Computed values

formula & space group & theory & volume [Å³ per atom] & experiment \\
\hline
ilmenite-type LiNbO3 & - & r2SCAN & 11 & volume 11.26 Å³/atom (diffraction) \\
NiVTe2 & P-3m1 & r2SCAN & 21 & - \\
CdIn2GeN4 & Pmn21 & r2SCAN & 14 & - \\
ordered Mg0.2Zn0.8Se & P3m1 & r2SCAN & 23 & - \\